First-principles data

crystal  symmetry  system  observed  functional  remark  result
MgZn5O6  P3m1  -1% biaxial strain in the (0001) plane  -  GGA-PBEsol  -  calculated minimum direct energy gap 0.921 eV
InGa3Se3S  P3m1  at 4 GPa  -  PET-OMat-S+D3(BJ) (machine-learned potential)  -  average volume per atom 22.5 Å³ per atom
YGa$_2$N$_3$  P-3m1, No. 164  -  -  r²SCAN+rVV10  -  lowest Γ-point phonon frequency excluding acoustic modes (imaginary reported as negative) -112.0 cm⁻¹
TiMoCo$_2$Al$_4$  Pmm2, No. 25  -  -  MACE-MPA-0 (machine-learned potential)  -  G$_{Hill}$ 52.58 GPa; E$_{Hill}$ 141.1 GPa
L12 Ni$_3$Ge  -  under 8 GPa pressure  -  GGA-PBE  -  average volume per atom 11.0 Å³ per atom
Sr$_4$ZrTi$_3$O$_{12}$  Pmmm, No. 47  under 6 GPa pressure  -  GGA-PBEsol  -  direction-averaged hole mass m$_h$ (harmonic mean) 1.227 m₀
lonsdaleite (C)  P63/mmc  -  -  LDA  -  lowest Γ-point phonon frequency excluding acoustic modes (imaginary reported as negative) 537.6 cm⁻¹
Ge9Si7  P3m1  +0.5% biaxial strain in the (10-10) plane  -  GGA-PBE  -  average volume per atom 22.3 Å³ per atom
BN  P-6m2, No. 187  ε$_{biax}$ = -1.6% in the (0001) plane  -  GFN1-xTB (tight binding)  -  strain energy 16.68 meV atom⁻¹; average in-plane stress (σ$_{xx}$ + σ$_{yy}$)/2 (tensile > 0) -18.74 GPa
AlSbO$_4$  P3$_1$21, No. 152  -  -  HSE06@PBE  -  calculated minimum direct energy gap 4.556 eV
Ru$_3$PtNi$_3$Ge$_4$  P3m1, No. 156  -  -  r²SCAN  doubtful: it includes the strain energy of another functional's geometry  E$_{form}$ -0.14 eV atom⁻¹
WGeSi  Pm, No. 6  ε$_{biax}$ = +2% in the (001) plane  -  PET-OMAD-S (machine-learned potential)  -  average volume per atom 14.6 Å³ per atom
Sr6CN2Te  P4/mmm  at 2 GPa  -  GGA-PBEsol  -  average volume per atom 24.4 Å³ per atom
ordered Ga$_{0.75}$Al$_{0.25}$P  R3m, No. 160  under 1.5 GPa pressure  -  GGA-PBE  -  volume change -1.821 %
ordered Ge$_{0.5}$Si$_{0.5}$O$_2$  P2$_1$/c, No. 14  +1% [100] uniaxial strain  -  PET-OMAD-S (machine-learned potential)  -  strain energy 0.849 meV atom⁻¹; longitudinal stress in uniaxial tension (+) or compression (−) 3.184 GPa
TaW$_2$MoS$_8$  Pmm2, No. 25  in the unit cell of TaW$_2$MoSe$_8$  -  r²SCAN  -  average DOS within approximately ±0.4 eV of the Fermi level 0.235 states/eV per atom
NiAl$_5$  C2/m, No. 12  ε$_{biax}$ = +4.5% in the (001) plane  -  r²SCAN  -  average DOS within approximately ±0.2 eV of the Fermi level 0.405 states/eV per atom; average in-plane stress (σ$_{xx}$ + σ$_{yy}$)/2 (tensile > 0) 6.083 GPa
CuAlGeSe$_4$  I-4, No. 82  ε$_{biax}$ = -2% in the (100) plane  -  vdW-DF-C09  -  direction-averaged hole mass m$_h$ (harmonic mean) 0.272 m₀
TaS$_2$  -  two-dimensional crystal, under an in-plane biaxial strain of -1%  -  MS2  -  average DOS within approximately ±0.2 eV of the Fermi level 0.466 states/eV per atom; strain energy 2.799 meV atom⁻¹; mean in-plane 2D stress (positive = tensile) -1.314 N/m
NdNiGe  Pnma, No. 62  -  -  GGA-PBE  -  average volume per atom 19.2 Å³ per atom
ordered GaSe$_{0.75}$S$_{0.25}$  P3m1, No. 156  +2% biaxial (0001) strain at constant perpendicular cell length  -  PBE+D3(BJ)  -  avg. NN distance r$_{NN}$ 2.461 angstrom; shortest center-to-vertex distance in the S coordination polyhedron 2.418 angstrom; largest S–ligand distance in the first coordination shell 2.418 angstrom
4H-SiC  -  P63mc (form 1) before relaxation  -  PET-OMAD-S (machine-learned potential)  -  energy relative to the R3m phase 0.27 meV atom⁻¹
ordered Ti$_{0.25}$Zr$_{0.75}$O$_2$  C222, No. 21  -  -  r²SCAN  -  E$_{form}$ -3.59 eV atom⁻¹
NaAgSc$_2$Te$_4$  P4/mmm, No. 123  -  -  GGA-PBE  -  average DOS within approximately ±0.2 eV of the Fermi level 0.268 states/eV per atom; G$_{Hill}$ 23.56 GPa; E$_{Hill}$ 61.28 GPa; elastic constant C$_{11}$ 97.58 GPa; elastic constant C$_{12}$ 21.07 GPa; elastic constant C$_{13}$ 28.94 GPa
cubic perovskite cesium cadmium fluoride  -  +1% (111) biaxial strain  -  GGA-PBE  -  calculated minimum direct energy gap 4.058 eV
Li$_2$TaNbO$_6$  R3, No. 146  -  -  SevenNet-0 (machine-learned potential)  -  average volume per atom 11.0 Å³ per atom
CaNb2Se6  P42/mnm  -  -  SevenNet-0 (machine-learned potential)  -  E$_{form}$ -0.83 eV atom⁻¹
Ti$_2$MoN$_3$  I4/mmm, No. 139  under 4 GPa pressure  -  GGA-PBEsol  -  average DOS within approximately ±0.2 eV of the Fermi level 0.518 states/eV per atom
Nb$_2$O$_5$  Pbam, No. 55  +1.5% biaxial (010) strain at constant perpendicular cell length  unstrained Nb2O5 (phase not stated): electron mass 3 m_e (density-of-states)  GGA-PBE  -  electron band mass 0.94 m₀
GeS  Cmcm  -  GeS (Pnma): volume 20.54 Å³/atom (diffraction)  rev-vdW-DF2  -  average volume per atom 20.2 Å³ per atom
CuMnTe2  R-3m  -  -  SevenNet-0 (machine-learned potential)  -  B$_0$ 62 GPa
MgZnSc$_4$O$_8$  F-43m, No. 216  +2.4% [001] uniaxial strain  -  SevenNet-l3i5 (machine-learned potential)  -  strain energy 3.053 meV atom⁻¹; longitudinal stress in uniaxial tension (+) or compression (−) 3.397 GPa